crystal  space group  system  theory  remark  result  measured
ZrNiSi2  Pmn21  -  SevenNet-0 (machine-learned potential)  -  shear modulus (Hill average) 44.63 GPa; Young's modulus (Hill average) 121.6 GPa; Poisson's ratio (Hill average) 0.363; longitudinal speed of sound in a polycrystal 5.911 km/s; transverse speed of sound in a polycrystal 2.744 km/s; elastic Debye temperature 377.9 K  -
Bi₂S₃  P31c  -1.6% biaxial strain in the (0001) plane  DFT (r2SCAN)  -  mean electron mass 0.24 m_e  Bi2S3 (Pnma): electron mass 0.76 m_e (polycrystal, 3.4e+19 carriers per cm³, 295 K)
VTiZrHfS₈  P2/m  -  rev-vdW-DF2  -  net moment 0.08 μB/atom  -
HfTa2Co3Zn6  Cmm2  -  DFT-PBEsol  without LO-TO splitting  top optical phonon 237 cm-1  -
Pd₄Sr₂As₃Sb  P4̄m2  -  HSE12s  -  calculated band gap 0.00 eV  -
Mn3FeV2Al2  Fmmm  -  DFT (r2SCAN)  doubtful  energy of formation -0.28 eV/atom  -
Zn₂Cd₂Se₃Te  P3m1  -  PET-MAD-S 1.6 (machine-learned potential)  -  energy of formation -0.70 eV/atom  -
tetragonal U₃Si  -  +2.4% biaxial strain in the (100) plane, other dimensions held  DFT (r2SCAN)  -  mean distance to the nearest neighbour 2.901 Å; shortest distance from U to its first shell of neighbours 2.876 Å; longest distance from U to its first shell of neighbours 3.240 Å  -
CaCoRuGe2  F222  I-4m2 order  rev-vdW-DF2  -  density of states within about 0.4 eV of the Fermi level 0.560 states/eV per atom  -
Sn₅C₃Ge₂  P3m1  +3.38% shear strain between [1-100] and [11-20]  DFT (r2SCAN)  doubtful  density of states within about 0.2 eV of the Fermi level 0.161 states/eV per atom  -
Sr2Pd3O5  Cmmm  at 15 GPa  OFR2  doubtful  density of states within about 0.2 eV of the Fermi level 0.582 states/eV per atom  -
Ba2MgSeO6  Fm-3m  +2.4% biaxial strain in the (001) plane, other dimensions held  DFT-PBEsol  -  onset of strong absorption (10 per μm) 5.211 eV; reflectance at 589 nm 14.60 %; refractive index at 589 nm 2.206; extinction coefficient at 589 nm 0.232; refractive index at 193 nm 2.501; extinction coefficient at 193 nm 0.405  -
C₆H₃F₃  C2/c  at 6 GPa  rVV10  -  mean electron mass 2.78 m_e  -
KHI₂  R3̄m  -  DFT (r2SCAN)  -  energy of formation -0.94 eV/atom  -
In₃S₄  Cmmm  -  DFT-PBEsol  -  calculated band gap 0.00 eV  -
C₃H₅NS₂  P1̄  -  HSE06+D3(BJ)  -  calculated smallest direct gap 3.894 eV  -
TaHf₂Se₆  R3̄  -  vdW-DF  doubtful: it includes the strain energy of another functional's geometry  energy of formation -1.11 eV/atom  -
Cu₆Co₃TiZr₂  Fmmm  -0.8% biaxial strain in the (001) plane  hybrid DFT (HSE06)  -  density of states within about 0.4 eV of the Fermi level 0.259 states/eV per atom; energy relative to the unstrained cell 1.169 meV/atom; mean in-plane stress, positive in tension -1.564 GPa  -
AgMo₄  I4/m  -  DFT (r2SCAN)  -  energy of formation 0.39 eV/atom  -
Ag₂Ba₃Sb₄  C2/m  -  WC  -  calculated band gap 0.00 eV  -
BaIn4Bi2  C2/m  -  DFT-PBEsol  -  energy of formation -0.25 eV/atom  -
YRhP  I41md  -  hybrid DFT (HSE06)  -  energy of formation -1.49 eV/atom  -
Zn₂OS  Pmmn  -  optB86b-vdW  doubtful: it includes the strain energy of another functional's geometry  energy of formation -1.03 eV/atom  -
BiSn₂LaO₆  R3̄  on the lattice of LaSn2TaO6  DFT-PBEsol  -  mean electron mass 1.06 m_e  -